Al4 Cu3 Pt1 [P4/mmm] by MACE-MPA-0 (machine-learned potential) (remark: without LO-TO splitting) → highest zone-center phonon 355 cm-1
Si3C [P-3m1], +2% uniaxial strain along [11-20] by MEAM (force field) (remark: without LO-TO splitting) → highest zone-center phonon 805 cm-1
Ag1 Ba2 Mg3 [R-3m] by GGA-PBEsol (remark: without LO-TO splitting) → highest zone-center phonon 228 cm-1
RbKCaH4 [I4mm], +1.8% shear strain between [001] and [100] by GGA-PBEsol (remark: without LO-TO splitting) → highest zone-center phonon 1217 cm-1
O1 Ti4 [Pm-3m] by GGA-PBEsol (remark: without LO-TO splitting) → highest zone-center phonon 585 cm-1
Au6 Ga3 Nb2 Ta1 [Cmmm] by PET-OMAD-S (machine-learned potential) (remark: without LO-TO splitting) → highest zone-center phonon 188 cm-1
As1 La1 Pt1 [I4₁md], +3% biaxial strain in the (110) plane by r²SCAN (remark: without LO-TO splitting) → highest zone-center phonon 208 cm-1
MoRu [Pmma] by MACE-MPA-0 (machine-learned potential) (remark: without LO-TO splitting) → highest zone-center phonon 146 cm-1
Ag2 Be1 Se4 Sn1 [I-4] by PET-MAD-S 1.6 (machine-learned potential) (remark: without LO-TO splitting) → highest zone-center phonon 471 cm-1
Rh1 V8 [I4/mmm], +2.4% uniaxial strain along [001], other dimensions held by r²SCAN (remark: without LO-TO splitting) → highest zone-center phonon 319 cm-1
C1 Hf2 N3 Zr2 [P4/mmm] by GGA-PBEsol (remark: without LO-TO splitting) → highest zone-center phonon 573 cm-1
cubic perovskite CsYbCl₃ [Pm-3m], +2.4% uniaxial strain along [110] by r²SCAN (remark: without LO-TO splitting) → highest zone-center phonon 238 cm-1
Si7C [Pmm2], +2.4% uniaxial strain along [010] by GGA-PBEsol (remark: without LO-TO splitting) → highest zone-center phonon 680 cm-1
Au2 Cd1 Se3 Si1 Te1 [Cm] by r²SCAN (remark: without LO-TO splitting) → highest zone-center phonon 395 cm-1
Co1 Ir1 W2 [P4/mmm] by GGA-PBEsol (remark: without LO-TO splitting) → highest zone-center phonon 260 cm-1
Al1 C1 Ti2 [R3m] by r²SCAN (remark: without LO-TO splitting) → highest zone-center phonon 653 cm-1
ZrNiCuAl [P-6m2] by PET-OMat-S (machine-learned potential) (remark: without LO-TO splitting) → highest zone-center phonon 323 cm-1
B2 Mg1 O6 Si1 [R-3] by r²SCAN (remark: without LO-TO splitting) → highest zone-center phonon 1253 cm-1
Br1 I2 Mg3 P1 [Pm] by MACE-MPA-0+D3(BJ) (machine-learned potential) (remark: without LO-TO splitting) → highest zone-center phonon 410 cm-1
fluorite-type BaF₂, -1.6% biaxial strain in the (110) plane by r²SCAN (remark: without LO-TO splitting) → highest zone-center phonon 257 cm-1 [measured: unstrained BaF2 (fluorite, Fm-3m): highest zone-centre phonon = 240.9 cm⁻¹ (single crystal, 300 K, Raman spectroscopy)]
Mn1 Pb1 Pd2 [Fm-3m], on the lattice of MnPd2Sn by MACE-MPA-0 (machine-learned potential) (remark: without LO-TO splitting) → highest zone-center phonon 164 cm-1
Pt1 Sc3 Si2 Zn3 [P-62m] by GGA-PBEsol (remark: without LO-TO splitting) → highest zone-center phonon 326 cm-1
ε-FeSi-type NiSi by GGA-PBEsol (remark: without LO-TO splitting) → highest zone-center phonon 385 cm-1 [measured: NiSi (Pnma): highest zone-centre phonon = 398 cm⁻¹ (film, Raman scattering at room temperature)]
Cd3 Mg2 S3 Se2 [R3m], -3% biaxial strain in the (0001) plane by HSE (remark: without LO-TO splitting) → highest zone-center phonon 376 cm-1